{"compound": "CoNi2Ge", "space_group": "P4/mmm", "method": "DFT-PBEsol", "volume per atom [Å³/atom]": 10.9}
{"compound": "HfMnAu6", "space_group": "C2/m", "system": "uniaxial [010] strain of +1.2%", "method": "DFT-PBEsol", "volume per atom [Å³/atom]": 17.0}
{"compound": "MgCd3S4", "space_group": "P21/m", "method": "DFT-PBEsol", "volume per atom [Å³/atom]": 19.2}
{"compound": "Mg2Fe3In", "space_group": "R-3m", "method": "DFT-r2SCAN", "volume per atom [Å³/atom]": 16.6}
{"compound": "ZrNbN", "space_group": "P4/nmm", "method": "DFT-r2SCAN", "volume per atom [Å³/atom]": 14.5}
{"compound": "Au2AlFeO4", "space_group": "R-3m", "method": "DFT-PBEsol", "remark": "doubtful", "volume per atom [Å³/atom]": 10.9}
{"compound": "ZrPtNi3Pd", "space_group": "Cm", "system": "Cm ordered phase, 33% dissimilar pairs", "method": "EAM (force field)", "volume per atom [Å³/atom]": 13.8}
{"compound": "Ta5Mn4Ni", "space_group": "P4/mmm", "system": "at 12 gigapascals", "method": "PET-OMat-S (machine-learned potential)", "volume per atom [Å³/atom]": 13.7}
{"compound": "Sr2CaB2Se6", "space_group": "C2/m", "method": "DFT-HSE06", "volume per atom [Å³/atom]": 26.3}
{"compound": "MgSiO3 post-perovskite", "space_group": "Cmcm", "system": "-2% biaxial strain in the (001) plane", "method": "PET-OMAD-S (machine-learned potential)", "volume per atom [Å³/atom]": 7.9, "expt.": "unstrained MgSiO3 (Pbca): volume = 10.39 Å³/atom (diffraction)"}
{"compound": "C16H6S6", "space_group": "C2/c", "system": "at 1.5 GPa", "method": "HSE06+D3(BJ)", "volume per atom [Å³/atom]": 11.5, "expt.": "C16H6S6 (C2/c) at ambient pressure: volume = 12.73 Å³/atom (160 K, diffraction)"}
{"compound": "layered perovskite K2NiF4", "method": "DFT (LDA)", "remark": "not the ground state", "volume per atom [Å³/atom]": 13.8, "expt.": "volume = 15.06 Å³/atom (diffraction)"}